Within HSEsol, cubic CsSr₃GeCl₃ (space group Pm3̄m) is found to have a calculated min. direct gap of 0.53 eV, a theoretical density of 3.72 g cm⁻³ and a formation energy with respect to competing phases of 71 meV atom⁻¹.
Within r²SCAN, YbNiSb (space group F-43m) is found to have a theoretical density of 9.32 g cm⁻³, a formation energy with respect to competing phases of 49 meV atom⁻¹ and an atomization energy per atom of 3.84 eV atom⁻¹.
Within r²SCAN, FeSi2 (space group C2/m) is found to have a theoretical density of 5.15 g cm⁻³, a formation energy with respect to competing phases of 136 meV atom⁻¹, an atomization energy per atom of 4.81 eV atom⁻¹ and a DOS at the Fermi level of 0.33 per eV per atom. When FeSi2 (β, Cmce) is measured, the density is 4.93 g/cm³ (300 K).
Within r²SCAN+U, rhombohedral PdCrCl₆ (space group R3) is found to have a V/N of 24.1 Å³ per atom.
Within r²SCAN, NaRa2IO6 (space group Fm-3m) is found to have a theoretical density of 7.58 g cm⁻³, a formation energy with respect to competing phases of -84 meV atom⁻¹ and an atomization energy per atom of 4.18 eV atom⁻¹.
Na2Zn(PO4)(OH) (space group P21/c) was studied in DD-r²SCANH with spin-orbit coupling, where its bandgap difference (lowest direct − fundamental, DD-r2SCANH) equals 0.02 eV.
Within GGA-PBE, rhombohedral NaBe₄P₃ (space group R3̄m) is found to have a V/N of 14.4 Å³ per atom.
Within r²SCAN+rVV10, tetragonal CuMnBr₄ (space group P4̄2c) is found to have a V/N of 28.6 Å³ per atom.
Within r²SCAN+D4, 1T'''-MoS2 (space group P31m) is found to have an energy per unit area required to peel a layer from the bulk of 19.8 meV/Å^2.
CeTi2N4 (space group Cmcm) was studied in GGA-PBE, where its shear modulus G equals 118 GPa and its E-modulus equals 295 GPa.
monoclinic Na₃LiRu₂O₆ (space group C2/m) was studied in r²SCAN+rVV10, where its V/N equals 10.4 Å³ per atom.
Within r²SCAN, NaLiBa2H6 (space group P4/mmm) is found to have a calculated min. direct gap of 2.77 eV.
hexagonal Li₂Ca (space group P6/mmm) was studied in GGA-PBE, where its theoretical density equals 1.03 g cm⁻³, its formation energy with respect to competing phases equals 67 meV atom⁻¹, its atomization energy per atom equals 1.66 eV atom⁻¹ and its DOS at the Fermi level equals 0.69 per eV per atom.
Within r²SCAN+rVV10, PbCl2 (space group P-62m) is found to have a calculated energy gap of 3.21 eV. In the lab, PbCl2 (Pnma) shows a band gap of 4.86 eV (probably a direct gap, at an unstated temperature, from optical spectra, on microcrystals embedded in NaCl).
Within r²SCAN, rhombohedral SrAg₄As₂ (space group R3̄m) is found to have a V/N of 21.0 Å³ per atom.
Within GGA-PBE, triclinic Na₂Cu₂Si₄O₁₁ (space group P1̄) is found to have a calculated min. direct gap of 1.18 eV.